Ru2PtGa4 (I4/mmm), Ir substituting for Pt, 1 in 4
functional: r2SCAN
lattice constant a: 5.920 Å
lattice constant c: 6.046 Å
mean distance from the doped site to its 8 nearest neighbours: 2.549 Å
change in volume per atom: -0.465 %

Cs2PbSbH (P21/m), As substituting for Sb, 1 in 8
functional: HSE06
lattice constant a: 7.623 Å
lattice constant b: 4.635 Å
lattice constant c: 11.60 Å
mean distance from the doped site to its 2 nearest neighbours: 2.813 Å
change in volume per atom: -1.067 %

orthorhombic ruthenium diboride, (100) facet, film thickness 14.3 Å
functional: HSE06
calculated band gap: 0.00 eV
experiment: bulk RuB2 (Pmmn): band gap = 0 eV (a metal, no gap)

Ti4WCo3 (P4/mmm)
functional: PBEsol
lowest optical phonon at the zone centre (negative if imaginary): 68.63 cm⁻¹

KSmPdO3 (C2/m)
functional: PBEsol+DMFT
largest lasting moment of a d shell in the paramagnet: 0.024 μB
largest instantaneous moment of a d shell: 0.855 μB

ordered ScP0.5As0.5 (P63/mmc), (11-20) facet, film thickness 3.8 Å
functional: r2SCAN
surface energy: 1.09 J/m²

CaMgAl (P-62m), (10-10) facet, film thickness 13.5 Å
functional: r2SCAN
remark: doubtful
density of states within about 0.2 eV of the Fermi level: 0.568 states/eV per atom

Ca3Mg2Al (P4/mmm)
functional: PBEsol
density of states within about 0.2 eV of the Fermi level: 0.693 states/eV per atom

Ba3Al2Sn2, (100) slab, about 11 Å thick, with indium in place of the outermost aluminum
functional: r2SCAN
density of states within about 0.2 eV of the Fermi level: 1.012 states/eV per atom

Co3Ga2Ge2 (Immm), substitutional rhodium on the cobalt site (8-fold site), dopant: Rh, 16.7%
functional: LDA
density of states within about 0.4 eV of the Fermi level: 0.583 states/eV per atom
net spin moment of the cell: 0.005 μB
largest spin moment on one atom: 0.005 μB

ordered Mg0.5Hg0.25Zn0.25S (I-42m)
functional: HSE06
calculated widest gap near the Fermi level: 2.869 eV
calculated gap between filled and empty levels: 2.869 eV

CdAlSbSe (R3m), (11-20) facet, film thickness 6.5 Å
functional: PBEsol
electron affinity: 4.37 eV

Ti3Ag3Au (Cmcm)
functional: MACE-MPA-0 (machine-learned potential)
formation energy: -0.10 eV per atom

PdIn2, (111) film, about 7 Å thick, with Cd for the outermost In
functional: r2SCAN
remark: doubtful
work function: 3.76 eV

NaAsS2 (C2/c)
functional: LDA
mean electron effective mass: 0.40 electron masses

YCoGe (P4/nmm), Zr substituting for Y, 1 in 8
functional: HSE06
density of states within about 0.4 eV of the Fermi level: 0.361 states/eV per atom